First-principles data

We ran DFT (LDA) on α′-Ag3In (Pm-3m) (remark: without LO-TO splitting) and found that its highest-frequency Γ mode without LO–TO splitting is 176 cm⁻¹.
When InAl2P3 (Pmm2) (-2.4% isotropic strain within the (010) plane) is calculated with DFT (PBE) (remark: without LO-TO splitting), the highest-frequency Γ mode without LO–TO splitting is 446 cm⁻¹.
We ran DFT (r2SCAN) on LiH2OCl (Cmcm) (+1.5% equibiaxial strain in (100), other strain components zero) (remark: without LO-TO splitting) and found that its highest-frequency Γ mode without LO–TO splitting is 3533 cm⁻¹.
We ran PET-MAD-S 1.6 (machine-learned potential) on SiGe (Pmma) (-0.8% [001] uniaxial strain) (remark: without LO-TO splitting) and found that its highest-frequency Γ mode without LO–TO splitting is 483 cm⁻¹. In the lab, Si0.5Ge0.5 (diamond-type random alloy, Fd-3m) shows a highest zone-centre phonon of 490 cm⁻¹ (film, 300 K, Raman scattering).
When B2 TiRu (Pm-3m) (+3% uniaxial strain along [001], other dimensions held) is calculated with SevenNet-l3i5 (machine-learned potential) (remark: without LO-TO splitting), the highest-frequency Γ mode without LO–TO splitting is 131 cm⁻¹.
When fluorite-type nickel disilicide (-3% [001] uniaxial strain) is calculated with DFT (PBEsol) (remark: without LO-TO splitting), the highest-frequency Γ mode without LO–TO splitting is 368 cm⁻¹.
When aluminum niobate (Cmmm) is calculated with DFT (PBE) (remark: without LO-TO splitting), the highest-frequency Γ mode without LO–TO splitting is 806 cm⁻¹.
When MgY2NiAg (Cmmm) is calculated with PET-OMat-S (machine-learned potential) (remark: without LO-TO splitting), the highest-frequency Γ mode without LO–TO splitting is 207 cm⁻¹.
When BaSrGe2O6 (P4/mmm) is calculated with rigid-ion Morse (force field) (remark: without LO-TO splitting), the highest-frequency Γ mode without LO–TO splitting is 724 cm⁻¹.
We ran PET-OMat-S (machine-learned potential) on Ag6InSn (P4/mmm) (remark: without LO-TO splitting) and found that its highest-frequency Γ mode without LO–TO splitting is 136 cm⁻¹.
We ran PBE+D3(BJ) on WMo3S8 (P-6m2) (-1% biaxial strain in the (0001) plane) (remark: without LO-TO splitting) and found that its highest-frequency Γ mode without LO–TO splitting is 473 cm⁻¹.
We ran MACE-MPA-0 (machine-learned potential) on Sr2TiHfO6 (I4/m) (remark: without LO-TO splitting) and found that its highest-frequency Γ mode without LO–TO splitting is 795 cm⁻¹.